Calculated properties

DFT-r2SCAN gives the (100) surface of U2W [I4/mmm] (6.8 Å film) a WF of 3.56 eV.
HISS gives the (10-10) facet of CoMnGe [P6₃/mmc] (thickness t = 7.0 Å) (remark: doubtful: the cells may be in different spin or electronic states, so their differences needn't come from the stated change) a magnetic moment per atom of 1.82 μB per atom.
DFT (LDA) gives the (10-10) facet of Cu₃Ni₃Ti₂ [R32] (thickness t = 3.9 Å) a WF of 4.09 eV.
BEEF-vdW predicts that the (110) facet of InIrY₂ [P4/mmm] (thickness t = 9.7 Å) has a density of electronic states g(E) within roughly 0.2 eV on either side of the Fermi level of 0.681 states/eV per atom.
DFT-PBEsol gives NbTaK₂O₆ [I4mm] a formation energy from the elements of -2.67 eV per atom.
DD-r²SCANH gives zinc on the thallium site in TlSr₂NaCl₆ [R3] (substituted fraction x = 1/4) a calculated E_LUMO − E_HOMO of 3.603 eV, a cell spin magnetic moment of 1 μ_B and a highest spin moment of any atom of 0.410 μ_B.
rMS-RPBEl gives Pt₂CoFe₂Mn [P4mm] a density of electronic states g(E) within roughly 0.2 eV on either side of the Fermi level of 0.883 states/eV per atom, a spin polarization around the Fermi energy of 35.90 % and a highest spin moment of any atom of 3.004 μ_B.
DFT-r2SCAN gives the (11-20) facet of CaBaS₂ [P6₃/mmc] (thickness t = 6.2 Å) a surface energy per unit area of 0.75 J m⁻².
r²SCAN+rVV10 gives Ag₃AsS₄ [Pmn2₁] (remark: doubtful) a calculated width of the largest electronic gap close to EF of 0.948 eV.
r²SCAN+rVV10 gives the (010) facet of CoBa₂B₂O₆ [C2/m] (thickness t = 7.9 Å) (remark: not the ground state) an electron affinity (EA) of 2.77 eV.
DFT-r2SCAN gives the (100) facet of Sn₂Mg₂Ba [P4/nmm] (thickness t = 4.9 Å) a mean nearest-neighbor separation of 2.991 angstrom, an extent of the slab's atomic coordinates along the surface normal of 3.968 angstrom and a smallest interatomic separation of 2.798 angstrom.
r²SCAN+rVV10 predicts that an atomically thin sheet of Ta₂NiS₆ [C2/m] (number of layers: 2) has a WF of 5.72 eV.
DFT-r2SCAN gives AlVO4 [Cmcm] a volume of 10.8 Å³/atom.
DFT-HSE06 predicts that calcium on the lanthanum site (8-fold site) in TaLaN₂O [Pmc2₁] (substituted fraction x = 1/8) has a calculated width of the largest electronic gap close to EF of 1.477 eV, a calculated E_LUMO − E_HOMO of 0.225 eV, a cell spin magnetic moment of 1 μ_B and a highest spin moment of any atom of 0.299 μ_B. As measured, undoped TaLaN2O (monoclinic perovskite, C2/m) has a band gap of 1.95 eV (powder, UV-vis diffuse reflectance).
HSE06+D3(BJ) predicts that Te substituting for S in NbWSSe3 [Pmn21] (1 in 4) has a density of electronic states g(E) within roughly 0.4 eV on either side of the Fermi level of 0.270 states/eV per atom.
DFT-HSE06 gives a neutral Ru-on-Pt antisite (site 3 of 3) in Ti2RuPt5 [Pbam] (32-atom cell) a density of electronic states g(E) within roughly 0.4 eV on either side of the Fermi level of 0.401 states/eV per atom.